SnCO2Cl (C2/m) was studied in DFT (r2SCAN), where its atomic volume equals 18.2 A^3/atom.
Within r2SCAN0, Cd3Zn3SeTe5 (P3m1) (at 1.5 GPa) is found to have an atomic volume of 29.7 A^3/atom.
Within MACE-MPA-0 (machine-learned potential), Tl₂PdCl₃Br (Amm2, orthorhombic) (-0.8% axial strain in the [001] direction) is found to have an atomic volume of 34.7 A^3/atom.
Within SevenNet-l3i5 (machine-learned potential), BaTa₂S₆ (P3̄1m, trigonal) is found to have an atomic volume of 26.6 A^3/atom.
indium monobismuthide (P4/nmm, tetragonal) was studied in DFT (r2SCAN) (remark: doubtful: it relaxed to a cell whose proportions differ from the given one's by over 8%), where its atomic volume equals 31.6 A^3/atom. Experimentally, InBi (P4/nmm) has a volume of 29.88 Å³/atom (diffraction).
B4P2AsSb (P-4m2) was studied in PET-OMat-S (machine-learned potential), where its atomic volume equals 13.8 A^3/atom.
Within DFT (PBEsol), La₂PtO₂ (I4/mmm, tetragonal) is found to have an atomic volume of 19.3 A^3/atom.
Within r2SCAN+D3(BJ), strontium dithionate (R3, rhombohedral) is found to have an atomic volume of 18.6 A^3/atom.
Within DFT (PBEsol), Zn₄O₃S (I4̄2m, tetragonal) (under 12 GPa) is found to have an atomic volume of 12.3 A^3/atom.
Sc₂PtPd (Fm3̄m, cubic) was studied in DFT (PBEsol), where its atomic volume equals 17.3 A^3/atom.
K3ClBr2 (P-3m1) was studied in hybrid DFT (HSE06), where its atomic volume equals 35.3 A^3/atom.
RhNi7 (Fm-3m) was studied in DFT (r2SCAN), where its atomic volume equals 11.1 A^3/atom.
Within PET-OMat-S (machine-learned potential), Y₂AuAg (Amm2, orthorhombic) is found to have an atomic volume of 24.4 A^3/atom.
Within mBEEF, Ba₂ZrGeO₆ (Fm3̄m, cubic) is found to have an atomic volume of 13.3 A^3/atom.
NbCoMo₄ (Cmm2, orthorhombic) ((001) plane strained biaxially by +0.8%) was studied in DFT (PBEsol), where its atomic volume equals 14.9 A^3/atom.
Within hybrid DFT (HSE06), Hf₂Zr₂O (P4/mmm, tetragonal) is found to have an atomic volume of 18.5 A^3/atom.